First-principles data

rev-vdW-DF2 run on ScZr3 (Pmm2), on the lattice of YZr3 finished: theoretical bandgap = 0.00 eV
r2SCANh run on LaGa2Cu3O6 (C2/m) finished: theoretical bandgap = 2.32 eV
HSE run on monoclinic TeSe3O12 (P2, #3) finished: theoretical bandgap = 2.82 eV
DD-PBE0 run on rhombohedral bismuth iron oxide (R3c, #161) finished: theoretical bandgap = 2.06 eV
PBEsol+DMFT run on trigonal TiPtS2Te2 (P3m1, #156) finished: theoretical bandgap = 0.00 eV
HSE run on monoclinic indium orthovanadate (C2/m, #12) finished: theoretical bandgap = 4.67 eV
WC run on orthorhombic hafnium tantalum germanide HfTaGe (Ima2, #46) finished: theoretical bandgap = 0.00 eV
GW (G0W0 from HSE06) run on monoclinic ScSbO4 (P2_1/c, #14) finished: theoretical bandgap = 4.90 eV
HSE run on triclinic LuMoO4Br (P-1, #2), -1.6% uniaxial strain along [001] finished: theoretical bandgap = 3.00 eV
GGA-PBEsol run on tetragonal Tl2HgSiSe4 (I-42m, #121), +3% biaxial strain in the (100) plane finished: theoretical bandgap = 0.80 eV
HSE12s run on hexagonal titanium monoarsenide (P-6m2, #187), -3% biaxial strain in the (0001) plane, other dimensions held finished: theoretical bandgap = 0.00 eV; vs measured: unstrained TiAs (P63/mmc): band gap = 0 eV (metallic, no gap)
OFR2 run on orthorhombic Ca2PdAu intermetallic (Immm, #71) finished: theoretical bandgap = 0.00 eV